HSE06@PBE predicts that ordered CaBe2As1.5P0.5 [P1] has a calculated largest energy gap near the Fermi level of 1.438 eV and a calculated ε(lowest unoccupied) − ε(highest occupied) of 1.438 eV.
HSE06 predicts that B3As2Sb [P3m1] has a calculated largest energy gap near the Fermi level of 1.324 eV and a calculated ε(lowest unoccupied) − ε(highest occupied) of 1.324 eV.
In the lab, TiSrO3 (I4/mcm) shows a band gap of 3.26 eV (perovskite, single crystal, 3 K, optical absorption). LDA+U gives tetragonal TiSrO3 a calculated largest energy gap near the Fermi level of 2.203 eV and a calculated ε(lowest unoccupied) − ε(highest occupied) of 2.203 eV.
As measured, Sn3N4 (γ, spinel, Fd-3m) has a band gap of 1.55 eV. HSE06 gives Sn3N4 [P31c] a calculated largest energy gap near the Fermi level of 1.544 eV and a calculated ε(lowest unoccupied) − ε(highest occupied) of 1.544 eV.